First-principles data

When Cu7Ga (P2/m) is calculated with AM05, the volume is 11.6 Å³ per atom. When CrTiCN (Cm) is calculated with PET-OMat-S (machine-learned potential), the shear modulus (Hill average) is 104.7 GPa, the Young's modulus (Hill average) is 271.2 GPa, the Poisson's ratio (Hill average) is 0.296, the longitudinal speed of sound in a polycrystal is 8.064 km/s, the transverse speed of sound in a polycrystal is 4.343 km/s and the elastic Debye temperature is 683.6 K. When AuScTi2O6 (Pmm2) is calculated with DFT-PBEsol, the formation energy is -2.50 eV per atom. When KI (Fm-3m) (-1% [110] uniaxial strain) is calculated with PET-MAD-S 1.6 (machine-learned potential), the volume is 44.1 Å³ per atom. When unstrained KI (Fm-3m) is measured, the volume is 43.78 Å³/atom (diffraction). When a sheet of CdSe is calculated with rSCAN, the lowest optical phonon at the zone centre (negative if imaginary) is 31.76 cm⁻¹. We ran r2SCAN+rVV10 on Ru2GeO (P-6m2) and found that its density of states within about 0.2 eV of the Fermi level is 0.978 states/eV per atom. When B2 RuAl (at 7.5 GPa) is calculated with DFT-PBE, the density of states within about 0.2 eV of the Fermi level is 0.767 states/eV per atom, the mean Fermi velocity is 5.709 10⁵ m/s, the Drude plasma energy (mean over directions) is 7.911 eV and the resistivity times mean free path, ρλ (mean over directions) is 5.501 10⁻¹⁶ Ω m². When CaLa2SnO6 (R-3) (at 3 GPa) is calculated with PET-OMat-S (machine-learned potential), the volume is 14.6 Å³ per atom. We ran PW91 on Na2CuInP2 (P-4m2) and found that its volume is 20.3 Å³ per atom. We ran optB88-vdW on AlBP2 (C2/m) and found that its density of states within about 0.2 eV of the Fermi level is 0.282 states/eV per atom. We ran DFT-PBEsol on CoNiAl2 (P4mm) and found that its formation energy is -0.33 eV per atom. We ran DFT-PBEsol on δ-WN (P-6m2) and found that its density is 16.26 g/cm³, its mean distance to the nearest neighbour is 2.185 Å, its lattice constant a is 2.847 Å, its lattice constant c is 2.878 Å and its mean distance from the W site to its 6 nearest neighbours is 2.185 Å. Experiment gives it a density of 15.94 g/cm³ (hexagonal) and a = 2.893, c = 2.826 Å (delta, hexagonal). We ran Stillinger-Weber (force field) on Hg2STe (P3m1) (-2% [0001] uniaxial strain) and found that its energy relative to the unstrained cell is 2.022 meV/atom and its uniaxial stress, positive in tension is -1.112 GPa. When a two-dimensional crystal of C (uniaxially strained in-plane by +2%, normal to a shortest lattice vector) is calculated with LCBOP (force field) (remark: without LO-TO splitting), the highest zone-center phonon frequency is 1491 cm⁻¹. When MgTlH3 (Pm-3m) (+3% (110) biaxial strain) is calculated with PET-OMAD-S (machine-learned potential), the volume is 13.0 Å³ per atom. We ran DFT (r2SCAN) on Ru (Im-3m) and found that its density of states within about 0.2 eV of the Fermi level is 1.882 states/eV per atom, its mean Fermi velocity is 3.851 10⁵ m/s and its energy relative to the fcc structure is 531.8 meV/atom.